Calculated properties

When ordered Hf0.4Zr0.6C (R-3m, rhombohedral) (uniaxial [1-100] strain of -1%) is calculated with DFT-PBEsol, the cell length a is 3.262 Å, the unit cell dimension c is 40.32 Å, the calculated density is 9.208 g/cc, the average nearest-neighbor distance ⟨d_NN⟩ is 2.306 Å, the minimum first-shell distance around C is 2.297 Å and the longest C–X distance (X = first-shell neighbor) is 2.332 Å. When ordered Ga0.5Al0.5N (P3m1, trigonal) (P3m1-ordered, unlike-pair fraction 33%) is calculated with DFT-PBEsol, the cell length a is 3.148 Å, the unit cell dimension c is 15.29 Å, the calculated density is 4.734 g/cc and the average nearest-neighbor distance ⟨d_NN⟩ is 1.911 Å. We ran DFT-PBEsol on B1 tantalum carbide and found that its cell length a is 4.442 Å, its calculated density is 14.62 g/cc, its average nearest-neighbor distance ⟨d_NN⟩ is 2.221 Å, its minimum first-shell distance around Ta is 2.221 Å and its longest Ta–X distance (X = first-shell neighbor) is 2.221 Å. Experimentally, it has a = 4.453 Å (polycrystal, X-ray diffraction) and a density of 14.5 g/cm³ (NaCl type, X-ray density). When CdZn2Se3 (P3m1, trigonal) is calculated with DFT-r2SCAN, the cell length a is 4.097 Å, the unit cell dimension c is 20.38 Å, the calculated density is 5.381 g/cc, the average nearest-neighbor distance ⟨d_NN⟩ is 2.484 Å, the minimum first-shell distance around Cd is 2.602 Å and the longest Cd–X distance (X = first-shell neighbor) is 2.642 Å.